First-principles data

Fe6CoPt [P4/mmm], -3% uniaxial strain along [110], other dimensions held
functional: GGA-PBE
magnetic moment: 2.27 μB per atom

ordered Ga₀.₆₂₅Al₀.₃₇₅N [P3m1]
functional: HSE06@PBE
calculated band gap: 3.83 eV

kesterite-type SnZnCu₂S₄, +4.5% uniaxial strain along [100]
functional: revPBE+D3(BJ)
calculated band gap: 0.32 eV

SrNa₂GeS₄ [I-42m]
functional: GGA-PBEsol
calculated band gap: 2.45 eV
observed: SrNa2GeS4 (trigonal): band gap = 3.8 eV

PtNiGeSi [Pmc21], +1.5% shear strain between [001] and [100]
functional: GGA-PBE
density of states within about 0.2 eV of the Fermi level: 0.256 states/eV per atom

H₂Sb₂HfO₆ [P-3m1], at 3 GPa
functional: PBE+D3(BJ)
change in volume: -13.52 %

PdAu [R-3m], -0.5% biaxial strain in the (0001) plane
functional: GGA-PBEsol
remark: without LO-TO splitting
highest zone-center phonon: 199 cm⁻¹

AlSb [Cm], started as P1
functional: GGA-PBEsol
lattice constant a: 20.52 Å
lattice constant b: 3.900 Å
lattice constant c: 5.817 Å
density: 5.362 g/cm³
mean distance to the nearest neighbour: 2.829 Å
β of the conventional cell: 98.26 °
observed: AlSb (cubic, F-43m): density = 4.26 g/cm³ (298 K)

PtSSe, atomically thin sheet, -1.5% biaxial strain in its plane
functional: DFT-LDA
ionization energy: 6.07 eV

B₂AlP₂As [P3m1]
functional: MS2
volume: 15.1 Å³ per atom

fluorite-type CoSi₂ [Fm-3m], -1.5% biaxial strain in the (001) plane
functional: GGA-PBEsol
density of states within about 0.2 eV of the Fermi level: 0.336 states/eV per atom
mean Fermi velocity: 7.511 10⁵ m/s
energy relative to the unstrained cell: 3.484 meV/atom

MgSiN₂ [R3m]
functional: GGA-PBE
formation energy: -0.82 eV per atom

Ge₅Si [P3m1], +1% biaxial strain in the (0001) plane
functional: GGA-PBEsol
energy relative to the unstrained cell: 2.330 meV/atom
mean in-plane stress, positive in tension: 1.671 GPa

InAgTe₂ [P-4m2]
functional: GGA-PBEsol
elastic Debye temperature: 159.6 K
observed: InAgTe2 (I-42d): Debye temperature = 156 K (calorimetric, low-temperature heat capacity)

TaNbC2 [P-6m2], +3% uniaxial strain along [11-20], other dimensions held
functional: GGA-PBEsol
density of states within about 0.2 eV of the Fermi level: 0.452 states/eV per atom
mean Fermi velocity: 6.001 10⁵ m/s
uniaxial stress, positive in tension: 9.495 GPa

Ag₂Mg [Cmcm]
functional: PBE+D3(BJ)
density of states within about 0.2 eV of the Fermi level: 0.323 states/eV per atom